Formula  Space group  Case  Functional  Theoretical band gap [eV]  expt.
SrCu2O2  I41/amd  -  DD-RSH-CAM  3.97  band gap = 3.3 eV (tetragonal, direct)
Cd2Sn2HgTe5  Cm  -  hybrid DFT (HSE06)  0.00  -
Nb6GaSn  Pm-3  in the unit cell of Nb6AlGa  DFT-PBEsol  0.00  -
Rh3Zn2Sb  P-3m1  -  mBEEF  0.00  -
YScCu2O4  P-3m1  -2.4% biaxial strain in the (0001) plane  B3PW91  4.16  -
Mn4GaC2As  P-6m2  magnetic ordering: ferromagnetic  DFT-PBEsol  0.00  -
ZrNbMo2Cr4C4  I4mm  at 5 GPa  hybrid DFT (HSE06)  0.00  -
NaTaI6  C2/m  biaxially strained by +1% in the (010) plane  r2SCAN+D3(BJ)  1.18  -
MoP2  C2/m  under uniaxial strain of -1.2% in the [001] direction  r2SCAN+SOC  0.00  unstrained MoP2 (orthorhombic Cmc21): band gap = 0 eV (metallic, no gap)
L12 TiIr3  Pm-3m  pressurized to 2 GPa  DFT (LDA)  0.00  -
Sc6WO12  R-3  biaxially strained by -1.2% in the (0001) plane  DFT (r2SCAN)  3.60  -
Sr2Rh2GeSi  P4mm  -  TPSS  0.00  -